{"formula": "nickel disilicide (NiSi2)", "sg": "#225", "lab value": "plasma energy 4.6 eV", "xc": "r2SCAN, from the Fermi surface", "average unscreened plasma frequency [eV]": 5.46}
{"formula": "Co2YB2C", "sg": "#139", "xc": "r2SCAN, from the Fermi surface", "average unscreened plasma frequency [eV]": 3.19}